HSE06 hybrid DFT predicts that HfFe5 (F-43m) (remark: without LO-TO splitting) has a highest zone-center phonon frequency of 387 cm-1.
PET-OMat-S (machine-learned potential) predicts that Al2Ta4CN (P-3m1, No. 164) (remark: without LO-TO splitting) has a highest zone-center phonon frequency of 670 cm-1.
DFT (PBEsol) predicts that 4H-ZnS (uniaxial [11-20] strain of +2.4%) (remark: without LO-TO splitting) has a highest zone-center phonon frequency of 335 cm-1. Experiment gives unstrained ZnS (F-43m) a highest zone-centre phonon of 278 cm⁻¹ (at 16 K, by Raman scattering).
SevenNet-l3i5 (machine-learned potential) gives Cs2N3I (P4/mbm, No. 127) (remark: without LO-TO splitting) a highest zone-center phonon frequency of 2153 cm-1.
DFT (PBEsol) gives AlGaO3 (P21/m, No. 11) (remark: without LO-TO splitting) a highest zone-center phonon frequency of 812 cm-1.
DFT (PBEsol) gives GeSn3Te3Se (Amm2) (remark: without LO-TO splitting) a highest zone-center phonon frequency of 152 cm-1.
r2SCAN meta-GGA predicts that scheelite-type VScO4 (biaxial ε∥ = +0.75%, (001) plane) (remark: without LO-TO splitting) has a highest zone-center phonon frequency of 831 cm-1. Measurements on unstrained VScO4 (I41/a) find a highest zone-centre phonon of 826.1 cm⁻¹ (powder, Raman).
CHGNet 0.3.0 (machine-learned potential) predicts that T′-CuLa2O4 (I4/mmm, No. 139) (biaxial ε∥ = -2.25%, (100) plane) (remark: without LO-TO splitting) has a highest zone-center phonon frequency of 429 cm-1. As measured, unstrained CuLa2O4 (Cmce) has a highest zone-centre phonon of 684 cm⁻¹ (10 K, infrared reflectance with Kramers-Kronig analysis).
PET-OMat-S (machine-learned potential) predicts that Zr8Fe3Ge (P422) (remark: doubtful: it relaxed to a cell whose proportions differ from the given one's by over 8%; without LO-TO splitting) has a highest zone-center phonon frequency of 248 cm-1.
HSE06+D3(BJ) gives NbOCl2Br (C2/m, No. 12) (pressure: 8 GPa) (remark: without LO-TO splitting) a highest zone-center phonon frequency of 446 cm-1.
rev-vdW-DF2 predicts that AlTiHf2 (P4/mmm, No. 123) (remark: without LO-TO splitting) has a highest zone-center phonon frequency of 283 cm-1.
MACE-MPA-0+D3(BJ) (machine-learned potential) predicts that W2Nb2O11 (R-3m, No. 166) (remark: without LO-TO splitting) has a highest zone-center phonon frequency of 977 cm-1.
DFT (PBEsol) predicts that CdMgGe2P4 (I-4, No. 82) (remark: without LO-TO splitting) has a highest zone-center phonon frequency of 379 cm-1.
DFT-LDA predicts that SrMgSe2 (R-3m) (remark: without LO-TO splitting) has a highest zone-center phonon frequency of 260 cm-1.
DFT (PBEsol) predicts that TaScCa2O6 (P4/mmm, No. 123) (remark: without LO-TO splitting) has a highest zone-center phonon frequency of 884 cm-1.
DFT (PBEsol) gives PbHgMg2 (Fm-3m, No. 225) (remark: without LO-TO splitting) a highest zone-center phonon frequency of 164 cm-1.
DFT (PBEsol) gives half-Heusler PtTiGe (F-43m, No. 216) (uniaxial [110] strain of -0.75%) (remark: without LO-TO splitting) a highest zone-center phonon frequency of 250 cm-1.
r2SCAN meta-GGA gives CrNb6 (C2/m, No. 12) (uniaxial [100] strain of +1%) (remark: without LO-TO splitting) a highest zone-center phonon frequency of 230 cm-1.
SevenNet-l3i5 (machine-learned potential) predicts that CaGaP (P4/nmm) (remark: without LO-TO splitting) has a highest zone-center phonon frequency of 379 cm-1.
PET-OMat-S (machine-learned potential) gives La3AuGa2 (P4/mmm) (remark: without LO-TO splitting) a highest zone-center phonon frequency of 129 cm-1.
vdW-DF3-opt1 gives MgHgTe2 (P-4m2) (+0.5% biaxial strain in the (001) plane) (remark: without LO-TO splitting) a highest zone-center phonon frequency of 245 cm-1.
DFT (PBEsol) predicts that sphalerite ZnSe (pressure: 2 GPa) (remark: without LO-TO splitting) has a highest zone-center phonon frequency of 219 cm-1. In experiments on ZnSe (zincblende, F-43m) at ambient pressure, the highest zone-centre phonon is 207 cm⁻¹ (Raman scattering).
r2SCAN meta-GGA predicts that LaAuGa6 (P4/mmm) (at 5 GPa) (remark: without LO-TO splitting) has a highest zone-center phonon frequency of 273 cm-1.
DFT (PBEsol) predicts that Al3GaN4 (Amm2, No. 38) (remark: without LO-TO splitting) has a highest zone-center phonon frequency of 714 cm-1.
r2SCAN meta-GGA gives Zn2BeO3 (Imm2, No. 44) (remark: without LO-TO splitting) a highest zone-center phonon frequency of 748 cm-1.
r2SCAN meta-GGA gives SnCaSr2Te2Se2 (P2/m, No. 10) (+2.4% [001]/[010] shear strain) (remark: without LO-TO splitting) a highest zone-center phonon frequency of 212 cm-1.
rigid-ion Morse (force field) predicts that Ca2Ge3O8 (C2/m, No. 12) (remark: without LO-TO splitting) has a highest zone-center phonon frequency of 877 cm-1.
DFT (PBEsol) gives GeSiC (P3m1, No. 156) (pressure: 12 GPa) (remark: without LO-TO splitting) a highest zone-center phonon frequency of 758 cm-1.
PET-OMat-S (machine-learned potential) predicts that Ni2CuAgO4 (P-6m2, No. 187) (remark: without LO-TO splitting) has a highest zone-center phonon frequency of 680 cm-1.
SevenNet-l3i5 (machine-learned potential) gives Hg2Mg2Se3Te (P3m1, No. 156) (remark: without LO-TO splitting) a highest zone-center phonon frequency of 276 cm-1.
BEEF-vdW gives AlGa2TlAs4 (I-42m, No. 121) (remark: without LO-TO splitting) a highest zone-center phonon frequency of 348 cm-1.
r2SCAN meta-GGA predicts that Y2SiS (R-3m, No. 166) (remark: without LO-TO splitting) has a highest zone-center phonon frequency of 332 cm-1.